First-principles data

According to HSE06, HfW2C2 [Immm] (remark: without LO-TO splitting) has a top zone-centre optical mode of 712 cm-1. According to r²SCAN, Ni4GaAlSn2 [Pmmm] (remark: without LO-TO splitting) has a top zone-centre optical mode of 288 cm-1. According to HSE06, Pt5Sn [C2/m] (remark: without LO-TO splitting) has a top zone-centre optical mode of 188 cm-1. At the PBEsol level, Zr2AlSb3 [P-4m2] (remark: without LO-TO splitting) shows a top zone-centre optical mode of 289 cm-1. According to r²SCAN, TaRu5 [Cmmm] (on the lattice of TaNi5) (remark: without LO-TO splitting) has a top zone-centre optical mode of 346 cm-1. At the HSE06 level, Sc4Sb2AsTe [Cmmm] (on the lattice of Sc4Bi2AsTe) (remark: without LO-TO splitting) shows a top zone-centre optical mode of 250 cm-1. At the HSE06 level, zincblende zinc oxide (-2.4% uniaxial strain along [110]) (remark: without LO-TO splitting) shows a top zone-centre optical mode of 404 cm-1. As measured, ZnO (P63mc) has a highest zone-centre phonon of 552 cm⁻¹ (the silent B1 mode, at 10 K, by inelastic neutron scattering, on a single crystal). According to r²SCAN, KBeN [Cmce] (remark: without LO-TO splitting) has a top zone-centre optical mode of 886 cm-1. According to PBEsol, Ta2NbWRu2 [Cmmm] (at 20 GPa) (remark: without LO-TO splitting) has a top zone-centre optical mode of 273 cm-1. At the SevenNet-l3i5 (machine-learned potential) level, Rb5AgC2O6F2 [Pm] (remark: without LO-TO splitting) shows a top zone-centre optical mode of 1406 cm-1. According to PBEsol, AlN [F-43m] (+1.2% shear strain between [001] and [110]) (remark: without LO-TO splitting) has a top zone-centre optical mode of 653 cm-1. Measurements on AlN (F-43m) find a highest zone-centre phonon of 646 cm⁻¹ (film, infrared spectroscopic ellipsometry). At the MACE-MPA-0 (machine-learned potential) level, HfZrV10 [C2/m] (+0.8% biaxial strain in the (001) plane) (remark: without LO-TO splitting) shows a top zone-centre optical mode of 250 cm-1. At the HSE06 level, Y3Co2Ga [P4/mmm] (-0.75% biaxial strain in the (001) plane) (remark: without LO-TO splitting) shows a top zone-centre optical mode of 185 cm-1. According to LDA+SOC, FrAsN2 [Fd-3m] (remark: without LO-TO splitting) has a top zone-centre optical mode of 1088 cm-1. At the PBEsol level, Sc7InN8 [P4/mmm] (remark: without LO-TO splitting) shows a top zone-centre optical mode of 609 cm-1. According to r²SCAN, Cd3HgTl4Cl4 [I-42m] (+2.4% biaxial strain in the (001) plane) (remark: without LO-TO splitting) has a top zone-centre optical mode of 111 cm-1. According to PET-OMAD-S (machine-learned potential), magnesium selenate (MgSeO4) [I-4] (remark: without LO-TO splitting) has a top zone-centre optical mode of 890 cm-1. At the HSE06 level, titanium monoxide (TiO) [P-62m] (+4.5% biaxial strain in the (0001) plane) (remark: without LO-TO splitting) shows a top zone-centre optical mode of 538 cm-1. At the HSE06 level, Nb3V2Cr [Cmmm] (+2.4% biaxial strain in the (001) plane) (remark: without LO-TO splitting) shows a top zone-centre optical mode of 275 cm-1. At the r²SCAN level, Cs2LiInCl6 [P-3m1] (+1.5% uniaxial strain along [1-100]) (remark: without LO-TO splitting) shows a top zone-centre optical mode of 342 cm-1. As measured, unstrained Cs2LiInCl6 (R-3m) has a highest zone-centre phonon of 321 cm⁻¹ (powder, Raman). According to PBEsol, B3N2P [C222] (at 1.5 GPa) (remark: without LO-TO splitting) has a top zone-centre optical mode of 1095 cm-1. At the PET-MAD-S 1.6 (machine-learned potential) level, 4H-germanium [P63/mmc] (+3.6% biaxial strain in the (11-20) plane) (remark: without LO-TO splitting) shows a top zone-centre optical mode of 275 cm-1. Measurements on unstrained Ge (diamond type, Fd-3m) find a highest zone-centre phonon of 301 cm⁻¹ (Raman scattering). At the r2SCAN+D3(BJ) level, Ti2Nb2SeS [Imma] (remark: without LO-TO splitting) shows a top zone-centre optical mode of 334 cm-1. According to PBEsol, KRbH2F4 [I422] (at 2 GPa) (remark: without LO-TO splitting) has a top zone-centre optical mode of 1689 cm-1.